formula; symmetry; case; functional; result; experiment
Be4SiN4; Pmma; -; r²SCAN; bulk modulus K 240 GPa; -
La2MoO6; I-42m, #121; -; HSE; calculated bandgap energy 5.01 eV; band gap = 3.65 eV (powder, absorption edge from reflection spectrum)
SrCuIn5; P2_1/m, #11; -; r²SCAN; enthalpy of formation -0.27 eV per atom; -
mackinawite (FeS); P4/nmm; -; r2SCAN+rVV10; "highest magnetic moment on any atom 2.93 μ_B; magnetization 0.00 T; magnetic energy difference ΔE = E_other − EFM (lowest-energy other order) -368.8 meV per magnetic atom"; FeS (P-62c): ordered moment = 3.21 μB (for Fe)
Ti4Cu8Zn3Al; Pm-3m; -; r²SCAN; "modulus of elasticity in shear 62 GPa; Young's modulus (Y) 164 GPa"; -
Mg3VN2Se2; P2_1, #4; -; r2SCAN+rVV10; "theoretical density 3.82 g/cm³; signed distance to the hull of all other phases (positive above) 151 meV/atom; cohesive energy per atom 4.39 eV per atom"; -
CoScVS4; C2/m, #12; -; r2SCAN+rVV10; calculated smallest direct band-gap energy Eg,dir 0.31 eV; -
CuMgZnInSe4; I-4, #82; -; r2SCAN+rVV10; calculated bandgap energy 0.95 eV; -
AgCo2InTe6; P1, #1; -; r2SCAN+rVV10; "theoretical density 6.87 g/cm³; signed distance to the hull of all other phases (positive above) 70 meV/atom; cohesive energy per atom 3.26 eV per atom; D(EF) 0.18 per eV per atom"; -
PbTiO4; P2/c, #13; compare: mixture; BEEF-vdW against the same mixture relaxed again; BEEF-vdW decomposition energy ΔEd (compound minus competing-phase mixture) 10 meV/atom; -
Fe2CuAl2; I4/mmm; -; r²SCAN; net spin moment 0.95 μB/atom; -
CsFeTi2O6; Immm, #71; -; r2SCAN+U+rVV10; "modulus of elasticity in shear 32 GPa; Young's modulus (Y) 84 GPa"; -
Ni3GeS5; P21/c; -; r2SCAN+rVV10; V/N 16.5 A^3/atom; -
Cr2InAs3; P3m1, #156; -; r2SCAN+rVV10; net spin moment 0.01 μB/atom; -
Ag(BF4)F; P4/n, #85; -; r2SCANh; enthalpy of formation -2.35 eV per atom; -
lammerite (Cu3(AsO4)2); P2_1/c, #14; -; r2SCAN+U; "theoretical density 5.38 g/cm³; signed distance to the hull of all other phases (positive above) 45 meV/atom"; density = 5.18 g/cm³ (lammerite)